According to PBEsol, rock-salt SrSe (space group Fm-3m) (remark: of the electrons alone, at long wavelengths) has a refractive index of 2.32 and a birefringence of 0.000. Experimentally, it has a refractive index of 2.22 (at 589 nm).
According to HSE06, cubic F2Sr (space group Fm-3m) (remark: of the electrons alone, at long wavelengths) has a refractive index of 1.45 and a birefringence of 0.000. Experimentally, it has a refractive index of 1.43 (single crystal, at 1064 nm).
According to r²SCAN with spin-orbit coupling, chalcopyrite CdSiAs2 (space group I-42d) (on the r2SCAN structure) (remark: by independent particles and with the shift to HSE06's gap, at long wavelengths) has a refractive index of 3.27 and a birefringence of 0.0207.
According to r²SCAN with independent particles and HSE06's gap, at long wavelengths, T′-Nd2CuO4 (space group I4/mmm) (on the r2SCAN structure) has a refractive index of 2.25 and a birefringence of 0.431.
According to revPBE, BiTaO4 (space group Pnna) (remark: of the electrons alone, at long wavelengths) has a refractive index of 2.37 and a birefringence of 0.0636.
At the RPBE level, chalcopyrite ZnSnP2 (space group I-42d) (remark: of the electrons alone, at long wavelengths) shows a refractive index of 3.51 and a birefringence of 0.0151.
At the PBEsol level, perovskite CoF3Rb (remark: of the electrons alone, at long wavelengths) shows a refractive index of 1.85 and a birefringence of 0.000. As measured, it has a refractive index of 1.504 (powder, at 589 nm, grain immersion).
According to PBE+D3, magnesite (CMgO3) (space group R-3c) (remark: of the electrons alone, at long wavelengths) has a refractive index of 1.67 and a birefringence of 0.194. Measurements on CMgO3 (R-3c) find a refractive index of 1.65 (magnesite, orientation-averaged, visible, relative to air) and a size of the birefringence of 0.202 (magnesite, single crystal, at 589 nm).
At the r²SCAN with independent particles and r²SCAN's gap, at long wavelengths level, tetragonal O4SiZr (space group I41/amd) (geometry optimized with r2SCAN) shows a refractive index of 1.97 and a birefringence of 0.0631. When it is measured, the refractive index is 1.923 (zircon, white light) and the size of the birefringence is 0.055 (zircon, single crystal, visible).
At the HSE06 level, orthorhombic BaO9Ti4 (space group Pmmn) (remark: of the electrons alone, at long wavelengths) shows a refractive index of 2.17 and a birefringence of 0.0518. As measured, it has a refractive index of 2.41 (orthorhombic, at 589 nm, middle principal value).
At the HSE06 level, LiFePO4 (space group Pnma) (on the r2SCAN structure) (remark: on the structure from r²SCAN, of the electrons alone, at long wavelengths) shows a refractive index of 1.71 and a birefringence of 0.0123. As measured, it has a refractive index of 1.702 (triphylite, at 589 nm, greatest principal value) and a size of the birefringence of 0.007 (triphylite, at 589 nm).
According to PBEsol, zinc-blende InP (space group F-43m) (remark: of the electrons alone, at long wavelengths) has a refractive index of 3.40 and a birefringence of 0.000. In the lab, InP (F-43m) shows a refractive index of 3.05 (at 10000 nm).
According to revPBE, rock-salt CsF (remark: of the electrons alone, at long wavelengths) has a refractive index of 1.47 and a birefringence of 0.000. When it is measured, the refractive index is 1.484 (at 589 nm).
According to PBE, fergusonite LaNbO4 (space group C2/c) (remark: of the electrons alone, at long wavelengths) has a refractive index of 2.15 and a birefringence of 0.0546. As measured, LaNbO4 (C2/c) has a refractive index of 2.187 (fergusonite, single crystal, greatest principal value).
According to PBE0, brucite (H2MgO2) (remark: of the electrons alone, at long wavelengths) has a refractive index of 1.55 and a birefringence of 0.00945. In experiments on it, the refractive index is 1.58 (brucite, at 589 nm) and the size of the birefringence is 0.021 (brucite, optically positive).
At the HSE06 level, rock-salt BrNa (geometry from r2SCAN plus rVV10 nonlocal correlation) (remark: on the structure from r²SCAN+rVV10, of the electrons alone, at long wavelengths) shows a refractive index of 1.66 and a birefringence of 0.000. Experiment gives BrNa (Fm-3m) a refractive index of 1.641 (NaCl type, at 589 nm, 291 K).
According to r2SCAN, monoclinic B4C (space group Cm) (structure relaxed with r2SCAN+D4) (remark: of the electrons alone, at long wavelengths) has a refractive index of 2.60 and a birefringence of 0.0401. When B4C (trigonal, R-3m) is measured, the refractive index is 3.231 (at 589 nm).
According to HSEsol, CdCl2-type Cl2Ni (space group R-3m) (remark: of the electrons alone, at long wavelengths) has a refractive index of 1.84 and a birefringence of 0.302.
At the PBEsol level, GdAlO3 perovskite (space group Pnma) (remark: of the electrons alone, at long wavelengths, on the crystal relaxed again in that) shows a refractive index of 2.14 and a birefringence of 0.0343.
According to r²SCAN+D3, zinc-blende CdTe (space group F-43m) (remark: of the electrons alone, at long wavelengths) has a refractive index of 2.74 and a birefringence of 0.000. Experimentally, it has a refractive index of 2.67 (below the gap).
According to PBE+D3, wolframite-type MgMoO4 (remark: of the electrons alone, at long wavelengths) has a refractive index of 2.19 and a birefringence of 0.281. Experiment gives MgMoO4 (C2/m) a refractive index of 1.82 (powder, at 589 nm, least principal value, grain immersion in white light).
At the LDA level, beta-CrK2O4 (remark: of the electrons alone, at long wavelengths) shows a refractive index of 1.74 and a birefringence of 0.0204. As measured, it has a refractive index of 1.722 (tarapacaite, α, orthorhombic, single crystal, at 589 nm).
According to HSE06, Cr2O3 (space group R-3c) (on the r2SCAN+D3 structure) (remark: on the structure from r²SCAN+D3, of the electrons alone, at long wavelengths) has a refractive index of 2.30 and a birefringence of 0.0446. In experiments on it, the refractive index is 2.551 (visible).
According to HSE06, orthorhombic FeO3Tm (space group Pnma) (geometry optimized with r2SCAN) (remark: on the structure from r²SCAN, of the electrons alone, at long wavelengths) has a refractive index of 2.22 and a birefringence of 0.0594.
According to revPBE+D3, tetragonal O4PTb (remark: of the electrons alone, at long wavelengths) has a refractive index of 1.82 and a birefringence of 0.110. Experimentally, it has a refractive index of 1.866 (at 589 nm, along c).
According to r2SCAN, orthorhombic O3ScSm (space group Pnma) (geometry from r2SCAN plus rVV10 nonlocal correlation) (remark: of the electrons alone, at long wavelengths) has a refractive index of 2.12 and a birefringence of 0.0568. In experiments on O3ScSm (Pnma), the refractive index is 2.07 (film, ellipsometry at 400 nm).
At the PBE level, α-CsCl (space group Pm-3m) (remark: of the electrons alone, at long wavelengths) shows a refractive index of 1.66 and a birefringence of 0.000. Measurements on it find a refractive index of 1.6418 (cubic, at 589 nm, 298 K).
According to r²SCAN with independent particles and HSE06's gap, at long wavelengths, LiF (space group Fm-3m) (on the r2SCAN structure) has a refractive index of 1.39 and a birefringence of 0.000. In the lab, it shows a refractive index of 1.39 (average index).
According to r²SCAN0, α-B3BiO6 (space group C2) (remark: of the electrons alone, at long wavelengths) has a refractive index of 1.76 and a birefringence of 0.142. In experiments on it, the refractive index is 1.784 (single crystal, at 1064 nm, middle principal value, 298 K).
At the r2SCAN level, rock-salt MgO (structure relaxed with r2SCAN+D4) (remark: of the electrons alone, at long wavelengths) shows a refractive index of 1.73 and a birefringence of 0.000. Measurements on MgO (Fm-3m) find a refractive index of 1.74 (at 589 nm).
At the r²SCAN+rVV10 with independent particles and HSE06's gap, at 589 nm level, B2 BrTl (geometry from r2SCAN plus rVV10 nonlocal correlation) shows a refractive index of 2.58 and a birefringence of 0.000. Experiment gives it a refractive index of 2.37.
At the r2SCAN level, cryolite (AlF6Na3) (remark: of the electrons alone, at long wavelengths) shows a refractive index of 1.36 and a birefringence of 0.00150. In experiments on it, the refractive index is 1.35 (at 5000 nm) and the size of the birefringence is 0.001 (cryolite, monoclinic, at 589 nm, maximum birefringence).